DFT results

Crystal	Symmetry	Theory	Result	measured
Li2SrV2O7	I4/mmm	hybrid DFT (HSE06)	computed minimum direct energy gap 1.64 eV	-
NaLi3I4	Pca21	r2SCAN+rVV10	computed minimum direct energy gap 4.53 eV	-
Cs₃Au₃Se₄	C2/m	hybrid DFT (HSE06)	computed minimum direct energy gap 1.64 eV	-
K3ZnH5	I4/mcm	hybrid DFT (HSE06)	computed minimum direct energy gap 4.86 eV	-
AgFeSe₂	P-4m2	hybrid DFT (HSE06)	computed minimum direct energy gap 1.42 eV	-
LiSn(CN2)N	P3m1	hybrid DFT (HSE06)	computed minimum direct energy gap 0.91 eV; volumetric mass density 3.87 g cm⁻³; decomposition energy (negative if stable) 268 meV atom⁻¹	-
cubic BaCl₂	-	hybrid DFT (HSE06)	computed minimum direct energy gap 6.94 eV	-
rock-salt KI	-	r2SCAN+rVV10	computed minimum direct energy gap 4.58 eV	band gap 6.2 eV (rocksalt)
CdPdF₄	I4/mcm	hybrid DFT (HSE06)	computed minimum direct energy gap 3.37 eV	-
NaTh₂As₃	Immm	hybrid DFT (HSE06)	computed minimum direct energy gap 0.73 eV	-
LiBeP	P4/nmm	hybrid DFT (HSE06)	computed minimum direct energy gap 2.23 eV; volumetric mass density 2.02 g cm⁻³	density 1.98 g/cm³ (anti-PbFCl type)
NaSbP₂Se₆	R3	r2SCAN+rVV10	computed minimum direct energy gap 1.77 eV	-
CsSn₂Br₅	I4/mcm	hybrid DFT (HSE06)	computed minimum direct energy gap 3.34 eV	optical gap 3.3 eV (powder, diffuse reflectance)
Al₂Si₂O₇	P-31m	hybrid DFT (HSE06)	computed minimum direct energy gap 7.79 eV; volumetric mass density 3.01 g cm⁻³; decomposition energy (negative if stable) 25 meV atom⁻¹	Al2Si2O7 (metakaolinite): density 2.6 g/cm³ (298 K)
IBr₂Cl	P2₁/m	hybrid DFT (HSE06)	computed minimum direct energy gap 2.31 eV	-
SbPO₄	P2₁/m	hybrid DFT (HSE06)	computed minimum direct energy gap 5.61 eV	-